First-principles data

PBEsol run on SrCaAl2Si2O8F2 in C2, #5, (010) in-plane biaxial strain of -0.75% finished: volume = 11.0 Å³ per atom
r²SCAN+D3(BJ) run on TeSe7O18 in R3, #146 finished: volume = 13.0 Å³ per atom
r²SCAN run on AlInTe2 in I222 finished: volume = 31.2 Å³ per atom
PBEsol run on Ba2CrNbS5O in I4mm, #107 (remark: not the ground state) finished: volume = 20.0 Å³ per atom
TPSS run on Zr2MoAu in P4/mmm, #123 finished: volume = 19.1 Å³ per atom
HSE06 run on Ti3MoGe2 in P2/m, #10 finished: volume = 15.3 Å³ per atom
PBEsol run on NbNiGe in P4/nmm, #129 finished: volume = 14.0 Å³ per atom
rigid-ion Morse (force field) run on Mg3ZnO4 in C2/m, #12, (010) in-plane biaxial strain of +0.8% finished: volume = 9.5 Å³ per atom
vdW-DF2 run on Cd2SePo in I-42d finished: volume = 37.4 Å³ per atom
HSE06+D3 run on BiSBr (bismuth sulfobromide) in P21/m, #11, (100) in-plane biaxial strain of -0.8% finished: volume = 31.0 Å³ per atom [lab value: unstrained BiSBr (Pnma): volume 26.00 Å³/atom (diffraction)]
PBEsol run on BaSe3 (barium triselenide) in C2/m, #12 finished: volume = 28.1 Å³ per atom [lab value: BaSe3 (P-421m): volume 28.15 Å³/atom (diffraction)]
PET-OMat-S+D3(BJ) (machine-learned potential) run on 1T-hafnium diselenide, at 6 GPa finished: volume = 21.7 Å³ per atom